{"formula": "ordered W0.5Mo0.5S1.5Se0.5", "sg": "P3m1", "case": "+0.8% (0001) biaxial strain", "xc": "GFN1-xTB (tight binding)", "volume [Å³ per atom]": 18.0}
{"formula": "Ge1 Hf3 O8", "sg": "P4/mmm", "xc": "GGA-PBE", "remark": "doubtful: the gap is so narrow that the bands may be crossed or inverted", "computed smallest direct gap [eV]": 0.089}
{"formula": "GaAl3N4", "sg": "P-43m", "case": "-2% biaxial strain in the (001) plane", "xc": "HSE06@PBE", "computed band gap [eV]": 4.57, "lab value": "Al0.75Ga0.25N (alloy, wurtzite, P63mc): band gap = 5.25 eV (film, 300 K, deep-UV photoluminescence)"}
{"formula": "stephanite (Ag5SbS4)", "case": "-1% (010) biaxial strain", "xc": "GGA-PBEsol", "remark": "doubtful", "hole mass (harmonic mean over directions) [m_e]": 0.888}
{"formula": "Pb3 S2 Se1", "sg": "I4/mmm", "case": "+1.6% (001) biaxial strain", "xc": "SevenNet-l3i5 (machine-learned potential)", "volume [Å³ per atom]": 28.8}
{"formula": "Ba2 Bi1 Nb1 O6", "sg": "Amm2", "xc": "r²SCAN+rVV10", "volume [Å³ per atom]": 16.6}
{"formula": "ordered W0.5Mo0.5Se1.5Te0.5", "sg": "P3m1", "xc": "rev-vdW-DF2", "remark": "without LO-TO splitting", "highest zone-center phonon [cm⁻¹]": 337}
{"formula": "N3 Nb1 Ti1 Zr1", "sg": "Imm2", "case": "[100] axis strained uniaxially by -2.25%", "xc": "GGA-PBE", "computed band gap [eV]": 0.00}
{"formula": "ordered Hg0.25Zn0.75Te", "sg": "P3m1", "xc": "Stillinger-Weber (force field)", "shear modulus (Hill average) [GPa]": 18.53, "Young's modulus (Hill average) [GPa]": 49.42, "elastic constant C11 [GPa]": 78.80, "elastic constant C12 [GPa]": 38.47, "elastic constant C13 [GPa]": 34.13, "elastic constant C33 [GPa]": 74.86}
{"formula": "Ir1 O4 Ru1", "sg": "P21/c", "xc": "MACE-MPA-0 (machine-learned potential)", "remark": "without LO-TO splitting", "highest zone-center phonon [cm⁻¹]": 564}
{"formula": "C3 Nb1 Ta2", "sg": "Amm2", "xc": "GGA-PBEsol", "density of states within about 0.2 eV of the Fermi level [states/eV per atom]": 0.798}
{"formula": "In8Se5S3", "sg": "Cm", "xc": "PBE+D3(BJ)", "formation energy [eV per atom]": -0.53}